Computed values

According to DFT (r2SCAN), chalcopyrite GaAlN₂ has a volume of 10.9 Å³/atom.
At the HSE06+D3 level, beta-As2Te3 (R-3m) shows a volume of 28.4 Å³/atom. In the lab, As2Te3 (C2/m) shows a volume of 28.47 Å³/atom (diffraction).
At the DFT (PBEsol) level, Li₄PdPt (P6/mmm, #191) shows a volume of 13.3 Å³/atom.
According to DFT (r2SCAN), Be6BC2 (Immm) has a volume of 7.1 Å³/atom.
According to HSE06+D3, Bi₂Sn₂TeS₄ (P3̄m1, #164) has a volume of 25.5 Å³/atom.
At the DFT (r2SCAN) level, Li₃MgS₈ (R3̄, #148) shows a volume of 18.7 Å³/atom.
At the r2SCAN+U level, MgCoCr4O8 (F-43m) shows a volume of 10.4 Å³/atom.
At the rev-vdW-DF2 level, HfTa₂N (Immm, #71) shows a volume of 15.4 Å³/atom.
According to DFT (r2SCAN), CsBa₂Pd₂Si₁₅ (R3, #146) has a volume of 21.3 Å³/atom.
At the DFT (r2SCAN) level, Au₄Be₃ (P4/mmm, #123) shows a volume of 14.0 Å³/atom.
According to DFT (r2SCAN), Sn₃WO₆ (P2₁/m, #11) has a volume of 17.7 Å³/atom.
At the DFT (r2SCAN) level, CdIr₃O₈ (Cmmm, #65) shows a volume of 11.3 Å³/atom.